Calculated properties

hexagonal magnesium boron nitride, biaxially strained by -2% in the (0001) plane / hybrid DFT (HSE06) / lattice parameter along the a axis: 3.460 Å / c lattice constant: 16.18 Å / density: 2.490 g/cc / mean NN distance: 1.729 Å / minimum first-shell coordination distance d_min of B: 1.335 Å / longest B bond length in the first coordination shell: 1.335 Å [measured: Mg3BN3 (hexagonal, Mg3BN3(I), low-pressure phase, P63/mmc): density 2.4 g/cm³ (calculated from lattice parameters); unstrained Mg3BN3 (P63/mmc): a = 3.545, c = 16.035 Å (diffraction)]